Calculated properties

We ran GGA-PBEsol on the (001) surface of MnP-type NiSi (Pnma) (8.3 Å film) and found that its avg. NN distance rNN is 2.254 Å, its film thickness measured between the outermost atomic centers is 6.774 Å and its min. internuclear distance is 2.216 Å.

We ran optB86b-vdW on a sheet of 1T-TiSe2 (P-3m1) (4 layers) and found that its WF is 5.5 eV.

When Ga on the Al site (GaAl) (next to 1 As and 3 Sb) in Al2AsSb (R3m) (on 1 of 14 sublattice sites) is calculated with SCAN, the computed max. energy gap near EF is 0.775 eV and the computed gap between the highest occupied and lowest unoccupied levels is 0.775 eV.

We ran MACE-MPA-0 (machine-learned potential) on CoNi4AlSi4 (Cmmm) and found that its enthalpy of formation is -0.4 eV atom⁻¹.

We ran r2SCAN meta-GGA on I on the Te site (ITe) (site 3 of 5) in Ge2InSbTe5 (P3m1) (on 1 of 20 sublattice sites) (remark: doubtful: it includes the strain energy of another functional's geometry) and found that its ΔE_sub is 0.0 eV.

We ran DFT-LDA on a neutral B interstitial (B_i) in Ti2HfCN2 (P3m1) (24 atoms per supercell) and found that its electronic density of states near the Fermi level (within about 0.4 eV) is 0.301 states/eV per atom.

We ran MACE-MPA-0 (machine-learned potential) on a neutral Ba vacancy in Ba2ZrHfO6 (P4/mmm) (30-atom cell, from the pure elements) and found that its ΔEf is 7.8 eV.

When the (111) facet of NaTl-type LiZn (Fd-3m) (10.5 Å thick) is calculated with r2SCAN meta-GGA (remark: doubtful: it includes the strain energy of another functional's geometry), the surface energy per unit area is 0.7 J/m2.

When the (001) facet of CoNiGeSi (P21) (9.1 Å thick) is calculated with GGA-PBE (remark: doubtful: it includes the strain energy of another functional's geometry), the surface energy per unit area is 1.0 J/m2.

We ran r2SCAN meta-GGA on a 2D sheet of BiTaSe4 and found that its electronic density of states near the Fermi level (within about 0.4 eV) is 0.226 states/eV per atom.

We ran GGA-PBE on a neutral Sn-site vacancy (VSn) (3-fold site) in Mg2Sn2As3 (R3m) (28 atoms per supercell) and found that its electronic density of states near the Fermi level (within about 0.4 eV) is 0.348 states/eV per atom.

When the (001) facet of MnAs (Pnma) (8.9 Å thick) is calculated with rev-vdW-DF2, the electronic density of states near the Fermi level (within about 0.2 eV) is 0.708 states/eV per atom, the spin polarisation of the electronic states near the Fermi level is -31.72 % and the highest spin magnetic moment among all atomic sites is 2.731 Bohr magnetons.

We ran r2SCAN meta-GGA on the (100) facet of TiNbGe2Si2 (C2) (4.3 Å thick) (remark: doubtful: the k-mesh, or the interpolation on it, may be too coarse) and found that its electronic density of states near the Fermi level (within about 0.2 eV) is 0.451 states/eV per atom.

When a 2D sheet of 3R-WS2 (R3m) (1-layer-thick film) is calculated with rev-vdW-DF2, the avg. NN distance rNN is 2.416 Å, the distance between the outermost atomic planes is 3.155 Å and the lattice parameter along the a axis is 3.170 Å.

We ran HSE06 hybrid DFT on a sheet of 4H-SnS2 (P63mc) (3 layers) and found that its conduction band minimum below the vacuum level is 5.1 eV. When SnS2 (P-3m1) is measured, the electron affinity is 4.16 eV (single crystal, 300 K, slight surface contamination, possible band bending, XPS and IPES).

We ran GGA-PBE on InGa3Sb4 (P-43m) (remark: doubtful: the pseudopotential, basis or grid may have caused an error) and found that its highest Gamma-point phonon wavenumber of the calculated cell is 169.9 1/cm.

When a 2D sheet of Sn2SSe3 (Cm) (1-layer-thick film) is calculated with HSE06@PBE, the computed smallest valence-to-conduction band gap at the same k-point is 1.630 eV.

We ran GGA-PBEsol on a neutral As-site vacancy (VAs) (site 2 of 5) in In2Ga8As5Sb5 (P1) (40 atoms per supercell) and found that its mean radial displacement of the defect's first coordination shell (positive outward) is -0.212 Å and its largest host-atom relaxation distance is 0.792 Å.

We ran GGA-PBE on the (010) facet of CuGaSeTe (Cc) (4.2 Å thick) and found that its conduction band minimum below the vacuum level is 3.8 eV.

When the (11-20) facet of HgZnSSe (P3m1) (8.0 Å thick) is calculated with GGA-PBEsol, the ionization potential is 5.7 eV.

When a 2D sheet of ScSb3Se2Te4 (Pm) (1-layer-thick film) is calculated with rev-vdW-DF2 (remark: doubtful), the ionization potential is 5.6 eV.

We ran GGA-PBEsol on the (100) facet of rutile TiO2 (11.5 Å thick) and found that its ionization potential is 7.6 eV. Experiment gives TiO2 (P42/mnm) an ionisation energy of 7.67 eV (single crystal, (110) face, UPS work function plus XPS valence-band edge).

When a 2D sheet of Sb2Te3 (Pnma) (1-layer-thick film) is calculated with MACE-MPA-0+D3(BJ) (machine-learned potential), the energy of cleavage is 0.5 J/m2.

We ran r2SCAN+D3(BJ) on a 2D sheet of Sb4Se3Te3 (Cm) (2L) (remark: doubtful) and found that its ionization potential is 4.8 eV.

When HfTiGe2Si2 (F222) is calculated with r2SCAN meta-GGA, the lattice parameter along the a axis is 5.015 Å, the b-axis lattice constant is 8.590 Å and the c is 8.850 Å.

We ran DFT-LDA on Bi substituting for Mo in a sheet of MoTe2 (12.5% Bi) and found that its electronic density of states near the Fermi level (within about 0.4 eV) is 0.406 states/eV per atom.

When the (100) facet of In3PAsSb (Imm2) (11.1 Å thick) is calculated with HSE06 hybrid DFT, the ionization potential is 5.0 eV.

We ran r2SCAN meta-GGA on a neutral Si-site vacancy (VSi) in LaNi2Si (R-3m) (32 atoms per supercell) and found that its mean radial displacement of the defect's first coordination shell (positive outward) is -0.035 Å and its largest host-atom relaxation distance is 0.040 Å.

When the (10-10) surface of wurtzite CdS (P63mc) (10.9 Å film) is calculated with PBE0@PBE, the computed smallest valence-to-conduction band gap at the same k-point is 2.983 eV. As measured, bulk CdS (P63mc) has a band gap of 2.4 eV (bulk).

When a neutral Hf-site vacancy (VHf) in t-HfO2 (24 atoms per supercell) is calculated with AM05, the net μ_spin per cell is 4 Bohr magnetons and the highest spin magnetic moment among all atomic sites is 0.664 Bohr magnetons.

We ran GGA-PBEsol on the (11-20) facet of Y2ScAlO6 (P-6m2) (3.5 Å thick) and found that its conduction band minimum below the vacuum level is 2.3 eV.

We ran DFT-LDA on TiGeSb (P4/nmm) and found that its electronic density of states near the Fermi level (within about 0.2 eV) is 0.434 states/eV per atom.